* PbBr<sub>3</sub> (space group C2/m, monoclinic), sheared by +1.12% between the [100] and [010] axes: rVV10 (remark: without LO-TO splitting) highest zone-center phonon 207 cm⁻¹
* MgAg2Cu (space group I4/mmm), +2.4% biaxial strain in the (110) plane, other dimensions held: HSE06 lowest optical phonon at the zone centre (negative if imaginary) 75.77 cm⁻¹
* ScAgZnAl (space group F-43m, cubic), (001) biaxial strain, ε = +3%: r²SCAN volume 17 Å³ per atom
* SrGaSi (space group P-6m2): LDA density of states within about 0.4 eV of the Fermi level 0.364 states/eV per atom
* Ir<sub>4</sub>Ga<sub>3</sub>Ge (space group P4/mmm, tetragonal): HSE06 volume 14 Å³ per atom
* Ti<sub>3</sub>Pt<sub>3</sub>GeSi<sub>2</sub> (space group Imm2, orthorhombic): PET-OMat-S (machine-learned potential) formation energy -0.9 eV per atom
* RuRhGa<sub>2</sub> (space group P4/mmm, tetragonal): BEEF-vdW formation energy -0.5 eV per atom
* CuAgSiSe3 (space group P21): r²SCAN+D4 electron effective mass 0.14 electron masses
* ordered Rb<sub>0.5</sub>Li<sub>0.5</sub>F (space group Cmcm, orthorhombic): GGA-PBEsol static dielectric constant 7
* Ni<sub>6</sub>BiSb (space group Cmmm, orthorhombic): MACE-MPA-0 (machine-learned potential) transverse speed of sound in a polycrystal 2.131 km/s, elastic Debye temperature 300.6 K
* ordered Ba<sub>0.5</sub>Sr<sub>0.5</sub>Ga (space group P4/mmm, tetragonal): r²SCAN density 4.788 g/cm³, mean distance to the nearest neighbour 3.345 Å, lattice constant a 4.038 Å, lattice constant c 7.750 Å, mean distance from the Ga site to its 14 nearest neighbours 3.685 Å
* scandium orthoaluminate (space group R-3c, rhombohedral): r²SCANh theoretical smallest direct gap 5.457 eV
* Rh2O3(II)-type indium sesquioxide, (010) biaxial strain, ε = +1.5%: HSE06 volume 12 Å³ per atom; vs observed: unstrained In2O3 (R-3c): volume 12.61 Å³/atom (diffraction)
* ordered Cd<sub>0.6</sub>Hg<sub>0.4</sub>Se (space group R3m, rhombohedral), at the lattice parameters of Cd<sub>3</sub>Hg<sub>2</sub>S<sub>5</sub>: Stillinger-Weber (force field) lowest optical phonon at the zone centre (negative if imaginary) 32.86 cm⁻¹
* Mo<sub>2</sub>IrSi<sub>3</sub> (space group P4/mmm, tetragonal): AM05 density of states within about 0.2 eV of the Fermi level 0.606 states/eV per atom
* Zn6SeSTe4 (space group I222): r²SCAN (remark: without LO-TO splitting) highest zone-center phonon 263 cm⁻¹
* MgPtPdAu (space group Pmmm, orthorhombic): r²SCAN+D3(BJ)-ATM density of states within about 0.2 eV of the Fermi level 0.526 states/eV per atom, mean Fermi velocity 5.399 10⁵ m/s, Drude plasma energy (mean over directions) 6.136 eV, resistivity times mean free path, ρλ (mean over directions) 9.991 10⁻¹⁶ Ω m²
* ordered GaAlTe<sub>2.5</sub>S<sub>0.5</sub> (space group Cm, monoclinic): rSCAN (remark: doubtful: it includes the strain energy of another functional's geometry) energy of mixing from GaAlS3 and GaAlTe3 in the Cmc21 structure 35.82 meV/atom
* ordered Ta<sub>0.5</sub>Nb<sub>0.5</sub>Mo (space group C2/m, monoclinic): SevenNet-0 (machine-learned potential) shear modulus (Hill average) 35.33 GPa, Young's modulus (Hill average) 100.7 GPa, Poisson's ratio (Hill average) 0.425, longitudinal speed of sound in a polycrystal 4.886 km/s, transverse speed of sound in a polycrystal 1.762 km/s, elastic Debye temperature 231.8 K
* niobium metal (space group Fddd, orthorhombic), external pressure of 9 GPa: GGA-PBEsol density of states within about 0.2 eV of the Fermi level 1.044 states/eV per atom, mean Fermi velocity 5.955 10⁵ m/s
* Al5PAs2Sb2 (space group Imm2): PET-OMat-S (machine-learned potential) formation energy -0.3 eV per atom
* VNb<sub>3</sub>C<sub>2</sub>P<sub>2</sub> (space group P3m1, trigonal): r²SCAN lowest optical phonon at the zone centre (negative if imaginary) 129.7 cm⁻¹
* CaNi<sub>2</sub>LiZn<sub>2</sub> (space group P-3m1, trigonal): r²SCAN lowest optical phonon at the zone centre (negative if imaginary) 65.55 cm⁻¹
* Mn<sub>2</sub>CoAl (space group F-43m, cubic), (110) biaxial strain, ε = -3%: optB86b-vdW+SOC (remark: doubtful) magnetic moment 0.5 μB per atom; vs observed: unstrained Mn2CoAl (F-43m): saturation moment per atom 0.5 μB (polycrystal, 5 K, SQUID magnetometry)